| Formula | Space group | System | Theory | Remark | Result | measured |
|---|---|---|---|---|---|---|
| layered hexagonal MgMoN2 | - | uniaxial strain ∥ [0001]: +2% | DFT-HSE06 | - | theoretical E_g (direct) 2.531 eV; E(ε) − E(0) 6.361 meV/atom; uniaxial stress (+ tensile, − compressive) 10.66 GPa | - |
| thiophosphoryl fluoride | Pmn21 | at a pressure of 0.5 GPa | HSE06+D3 | - | theoretical E_g (direct) 6.162 eV | - |
| Hf2SnSSe5 | Cm | - | r2SCANh | - | theoretical E_g (direct) 1.260 eV | - |
| ordered Zn0.5Hg0.5PbS2 | P-42m | constrained to the ZnCd2HgS4 lattice | DFT-HSE06 | - | theoretical E_g (direct) 1.587 eV | - |
| Y2InGaN4 | Amm2 | - | DFT (LDA) | - | theoretical E_g (direct) 1.329 eV | - |
| SrCaCdTeO6 | Cm | constrained to the SrCaMgTeO6 lattice | HSEsol+SOC | - | theoretical E_g (direct) 4.344 eV | - |
| strontium plumbate | C2/m | - | DSH | - | theoretical E_g (direct) 3.594 eV | SrPbO3 (Pnma): band gap = 1.76 eV (optical) |
| Li2CaOS | P4/mmm | - | r2SCAN+D4 | - | theoretical E_g (direct) 3.464 eV | - |
| Hf3WO8 | Immm | on the lattice of Ir3WO8 | DFT-HSE06 | doubtful | theoretical E_g (direct) 0.604 eV | - |
| Ga4Al3N7 | R3m | - | TM | - | theoretical E_g (direct) 2.298 eV | - |
| Mg2Zn4TeSSe4 | C2/m | - | DFT-HSE06 | doubtful | theoretical E_g (direct) 0.245 eV | - |
| YAgO2 | P63/mmc | at 16 GPa | DFT-HSE06 | - | theoretical E_g (direct) 4.244 eV | - |
| 3R-molybdenum diselenide | - | uniaxial strain ∥ [1-100]: +1.5% | TASK | - | theoretical E_g (direct) 1.657 eV | unstrained MoSe2 (P63/mmc): smallest direct gap = 1.47 eV (single crystal, optical absorption) |
| AlGeSe | R-3m | - | r2SCAN0 | - | theoretical E_g (direct) 2.380 eV | - |
| Sr2SSe | R3m | - | DFT-HSE06 | - | theoretical E_g (direct) 3.763 eV | - |
| Mg2HgZn5Se8 | P3m1 | - | DFT-HSE06 | - | theoretical E_g (direct) 1.521 eV | - |
| BeHgZn2S4 | I-42m | - | r2SCAN+D3(BJ) | - | theoretical E_g (direct) 2.195 eV | - |
| SrCaNI | R-3m | - | DFT (LDA) | - | theoretical E_g (direct) 2.114 eV | - |
| B3As2Sb | I-4m2 | +6.75% shear deformation between [001] and [110] | DFT-PBEsol | - | theoretical E_g (direct) 0.593 eV | - |
| calcium tungstate | P2/c | (100) biaxial strain, ε = -0.8% | DD-RSH-CAM | - | theoretical E_g (direct) 6.699 eV | - |
| ordered LuSBr0.5I0.5 | Pmm2 | - | r2SCAN0 | - | theoretical E_g (direct) 4.482 eV | - |
| ordered In0.5Al0.5N | R3m | - | DFT-HSE06 | - | theoretical E_g (direct) 1.669 eV | In0.5Al0.5N (alloy, wurtzite, P63mc): optical gap = 2.56 eV (film, sputtered on sapphire, degenerate n-type 10^20-10^21 cm-3, Burstein-Moss shifted) |
| ordered In0.6Ga0.2Al0.2P | Cm | at a pressure of 6 GPa | DD-RSH-CAM | - | theoretical E_g (direct) 2.447 eV | - |
| Hf3TiO8 | Immm | - | DD-r2SCANH | - | theoretical E_g (direct) 4.910 eV | - |
| Sr3ZnN2O | P4/mmm | - | revM06 | - | theoretical E_g (direct) 3.297 eV | - |
| CsAcSeTe | R3m | -2.4% strain along the [0001] axis, no transverse cell relaxation | DFT-HSE06 | - | theoretical E_g (direct) 3.038 eV; E(ε) − E(0) 3.378 meV/atom; uniaxial stress (+ tensile, − compressive) -1.078 GPa | - |
| Mg7S3SeTe3 | R3m | - | DFT-PBEsol | - | theoretical E_g (direct) 1.246 eV | - |
| zinc-blende CdTe | F-43m | +1.5% shear strain between [001] and [110] | DFT-HSE06 | - | theoretical E_g (direct) 1.464 eV; E(ε) − E(0) 0.509 meV/atom; shearing stress 0.307 GPa | unstrained CdTe (F-43m): band gap = 1.51 eV (single crystal, 300 K, optical absorption) |
| LiNbO3-type magnesium titanate | - | (10-10) biaxial strain, ε_∥ = +2%, ε_⊥ = 0 | r2SCAN+D3(BJ) | - | theoretical E_g (direct) 4.026 eV | unstrained MgTiO3 (geikielite, R-3): band gap = 3.7 eV |
| CaNiC2 | Amm2 | - | HSE03 | doubtful | theoretical E_g (direct) 0.794 eV | - |
| MgS2 | Pa-3 | (001) biaxial strain, ε = -1% | r2SCAN0 | - | theoretical E_g (direct) 4.686 eV | - |
| K2Li2TiTe4 | C222 | - | RS-DDH+SOC | - | theoretical E_g (direct) 2.258 eV | - |